DFT results

- Sb₄SeTe₅ [R-3m, No. 166]: PET-OMat-S+D3(BJ) (machine-learned potential) ΔE_f -0.2 eV per atom
- Sc₄HgPb [P-6m2, No. 187], constrained to the Sc₄ZnPb lattice: DFT (PBEsol) average nearest-neighbour interatomic distance 2.912 Å, mean bond length between the Hg site and its 11 nearest neighbours 3.093 Å
- TiSiC₂ [P6₃mc, No. 186]: DFT (PBEsol) softest optical mode frequency at q = 0 (negative if unstable) 75.73 1/cm
- Mg2SnS4 [Pnma], +1.2% uniaxial strain along [010]: MACE-MPA-0 (machine-learned potential) energy relative to the unstrained structure 0.638 meV/atom, σ_uniaxial (tensile > 0) 0.764 GPa
- Ir2Co5Ni [C2/m], +1.6% uniaxial strain along [100]: MACE-MPA-0 (machine-learned potential) energy relative to the unstrained structure 3.129 meV/atom, σ_uniaxial (tensile > 0) 5.130 GPa
- ZnTe [F-43m]: Stillinger-Weber (force field) polycrystalline longitudinal sound velocity 3.712 km s⁻¹, transverse sound velocity v_t of the polycrystalline aggregate 1.882 km s⁻¹, Debye temperature from elastic constants 205.8 K [experimental value: longitudinal speed of sound 3.8 km/s (298 K), Debye temperature 215 K (zinc blende, effective value from Lamb-Mössbauer factor, 67Zn Mössbauer recoil-free fraction)]
- Mg₂CdZn₂O₅ [R3m, No. 160], +2% [11-20] uniaxial strain: DFT-LDA hole eff. mass (directional harmonic avg.) 0.890 m₀
- Ba₄Ta₂O₉ [P6₃/m, No. 176], under biaxial strain of +1.2% in the (0001) plane: DFT (PBEsol) a-axis length 6.120 Å, lattice constant c 16.23 Å, mass density 6.655 g/cc, average nearest-neighbour interatomic distance 2.147 Å, minimum first-shell coordination distance d_min of Ba 2.616 Å, longest Ba–neighbour distance in the first coordination sphere 3.419 Å [experimental value: unstrained Ba4Ta2O9 (P63/m): a = 6.189, c = 16.128 Å (diffraction)]
- Sb4Se3Te3, sheet, +3% biaxial strain in its plane: DFT (PBEsol) (remark: doubtful) conduction band minimum below the vacuum level 4.7 eV
- InGaAlSb₃ [P3m1, No. 156], +1.5% [1-100] uniaxial strain: DFT (PBEsol) energy relative to the unstrained structure 1.348 meV/atom, σ_uniaxial (tensile > 0) 0.988 GPa
- MnFe₂Si [Fm-3m, No. 225]: r2SCAN meta-GGA (remark: not the ground state) density of electronic states g(E) within roughly 0.2 eV on either side of the Fermi level 0.927 states/eV per atom, average Fermi velocity 2.567 10⁵ m/s, DOS spin polarization near E_F -20.75 %, maximum local spin moment 2.246 μ_B
- AlN [Fm-3m, No. 225], +2% uniaxial deformation along [111], cell otherwise fixed: PBEsol+D3 energy relative to the unstrained structure 6.969 meV/atom, σ_uniaxial (tensile > 0) 13.36 GPa
- Cd₃ZnSe₄ [P3m1, No. 156], +4.5% [11-20] uniaxial strain: SCAN calculated E_g^dir 1.000 eV
- Hg₂STe [Pmmn, No. 59]: DFT (PBEsol) density of electronic states g(E) within roughly 0.2 eV on either side of the Fermi level 0.438 states/eV per atom
- LaYAl₂O₆ [P4/mmm, No. 123]: DFT (PBE) calculated VBM–CBM gap 3.2 eV
- CoCu [I4₁/amd, No. 141]: DFT (PBE) density of electronic states g(E) within roughly 0.2 eV on either side of the Fermi level 0.982 states/eV per atom, average Fermi velocity 2.839 10⁵ m/s, DOS spin polarization near E_F -67.09 %, maximum local spin moment 1.630 μ_B, orientationally averaged unscreened plasma frequency 6.150 eV, ab-plane unscreened plasma frequency 6.223 eV
- InGaNAs [R3m]: DFT (PBEsol) (remark: doubtful) density of electronic states g(E) within roughly 0.2 eV on either side of the Fermi level 0.321 states/eV per atom, average Fermi velocity 3.708 10⁵ m/s
- InGaAl₂Se₆ [R3, No. 146]: DFT (PBEsol) mass density 5.416 g/cc, average nearest-neighbour interatomic distance 2.546 Å, a-axis length 6.549 Å, lattice constant c 17.64 Å, mean bond length between the Se site and its 4 nearest neighbours 2.619 Å
- SnGeSe₄, isolated sheet, in-plane ε_xx = ε_yy = +2.4%: PET-OMAD-S (machine-learned potential) (remark: without LO-TO splitting) highest-frequency Γ mode without LO–TO splitting 263 1/cm
- Ti₂Nb₃Mo₃ [Pmm2, No. 25], under biaxial strain of +2.4% in the (010) plane: r2SCAN meta-GGA density of electronic states g(E) within roughly 0.2 eV on either side of the Fermi level 1.246 states/eV per atom, energy relative to the unstrained structure 11.06 meV/atom, avg. in-plane stress (+ = tension) 3.902 GPa
- CdSnO₃ [C2/m, No. 12]: optB86b-vdW calculated VBM–CBM gap 0.9 eV [experimental value: CdSnO3 (Pnma): band gap 3.0 eV (powder)]
- CaSrHfTiO6 [Pmm2]: DFT (PBEsol) K_0 133 GPa
- VMoCo2Si2 [Pmn21], +0.75% biaxial strain in the (001) plane: DFT (PBEsol) mean atomic volume 12 A^3/atom
- half-Heusler LiZnP: DFT (PBEsol) a-axis length 5.662 Å, mass density 3.781 g/cc, average nearest-neighbour interatomic distance 2.452 Å, minimum first-shell coordination distance d_min of Zn 2.452 Å, longest Zn–neighbour distance in the first coordination sphere 2.452 Å [experimental value: a = 5.751 Å (powder, X-ray diffraction)]